Calculated properties

At the LAK level, cubic PbNiCoCd (space group F-43m) (constrained to the CdRhNiPb lattice) shows a magnetic moment of 0.5 μB per atom.

At the HSE06 level, orthorhombic Pt₅Mn (space group Cmmm) (ε_biax = -2% in the (010) plane) shows a magnetic moment of 1.0 μB per atom.

At the LDA level, Cu2MnSiSe4 (space group I-42m) (+0.8% biaxial strain in the (001) plane) shows a magnetic moment of 0.6 μB per atom.

At the HSE06 level, Co5Ge (space group Amm2) shows a magnetic moment of 1.6 μB per atom.

At the HSE06 level, orthorhombic CuNi (space group Amm2) (constrained to the RhCu lattice) shows a magnetic moment of 0.5 μB per atom.

According to PBEsol, monoclinic FeVY₂O₂Se₄ (space group C2/m) has a magnetic moment of 0.2 μB per atom.

At the LDA level, Ca2CoPt3 (space group C2/m) shows a magnetic moment of 0.0 μB per atom.

At the HISS level, tetragonal NiFe₅ (space group P4/mmm) (remark: not the ground state) shows a magnetic moment of 2.6 μB per atom.

At the OFR2 level, L21 SnCo₂Sc (pressure: 5 GPa) shows a magnetic moment of 0.3 μB per atom. When SnCo2Sc (Fm-3m) at ambient pressure is measured, the saturation moment per atom is 0.255 μB (at 4.2 or 5 K).

According to PBEsol, orthorhombic FeCr₂ (space group Cmcm) has a magnetic moment of 0.5 μB per atom.

At the v2-sregTM level, trigonal TiPtTe₃S (space group P3m1) (constrained to the PtPdTe₃S lattice) shows a magnetic moment of 0.1 μB per atom.

According to PBEsol, monoclinic NiPd₄ (space group C2/m) (remark: doubtful) has a magnetic moment of 0.4 μB per atom.

According to HSE06, monoclinic Mn₂Ni₃Co (space group P2/m) (constrained to the CoNi₃Al₂ lattice) has a magnetic moment of 2.2 μB per atom.

At the LDA level, tetragonal Rh₂CoTi₃ (space group P4/mmm) (remark: doubtful) shows a magnetic moment of 0.0 μB per atom.

At the LDA level, NaLi2MoF6 (space group R-3) (+1.5% uniaxial strain along [0001]) shows a magnetic moment of 0.3 μB per atom.

According to PBEsol, Heusler GaMnRu₂ (remark: not the ground state) has a magnetic moment of 0.5 μB per atom.

At the PBEsol level, tetragonal MnBaGe (space group P4/nmm) (pressure: 1 GPa) shows a magnetic moment of 0.7 μB per atom.

At the HSE06 level, rhombohedral nickel oxide (NiO) (space group R-3m) (-3% uniaxial deformation along [1-100]) shows a magnetic moment of 0.0 μB per atom.

At the r2SCAN level, FeRh2Pb (space group I4/mmm) shows a magnetic moment of 1.0 μB per atom.

At the LAK level, RuCo2Ag (space group P3m1) (at 6 GPa) shows a magnetic moment of 1.2 μB per atom.

At the r2SCAN level, CoNiAgIr (space group Pmm2) shows a magnetic moment of 0.9 μB per atom.

According to r2SCAN, Ruddlesden-Popper Fe₂Sr₃O₆ (space group I4/mmm) (+1.5% [001]/[110] shear strain) (remark: not the ground state) has a magnetic moment of 0.9 μB per atom.

At the PBEsol level, cubic Mn₄PtCo₃ (space group Im-3m) shows a magnetic moment of 2.1 μB per atom.

According to LAK, MoMn2Al (space group Fm-3m) (-4.5% biaxial strain in the (001) plane) (remark: doubtful) has a magnetic moment of 1.4 μB per atom.

At the PBEsol level, cubic CoFeVSi (space group F-43m) (constrained to the VFeCoGa lattice) shows a magnetic moment of 0.5 μB per atom. Experimentally, CoFeVSi (alloy, Fm-3m) has a saturation moment per atom of 0.525 μB (film, 10 K, saturation magnetisation).

At the AM05 level, cubic Ru₄CrTa₃ (space group Im-3m) (constrained to the V₃CrRu₄ lattice) shows a magnetic moment of 0.4 μB per atom.

According to PBEsol+SOC, monoclinic VH₄O₂Br₂ (space group C2/m) (remark: not the ground state) has a magnetic moment of 0.3 μB per atom.

At the optB88-vdW level, IrPd5As (space group P4/mmm) shows a magnetic moment of 0.2 μB per atom.

At the PBEsol+SOC level, tetragonal Al₃Mn₄Si (space group P4/mmm) shows a magnetic moment of 0.8 μB per atom.

According to PBEsol+SOC, orthorhombic SnRhIrMn (space group Pmmm) (constrained to the MnCoIrSn lattice) has a magnetic moment of 1.0 μB per atom.

At the PBEsol level, LaNiO4 (space group P-1) (+2% uniaxial strain along [001], other dimensions held) shows a magnetic moment of 0.2 μB per atom.

According to HSE06, Co2Fe3 (space group C2/m) has a magnetic moment of 2.5 μB per atom.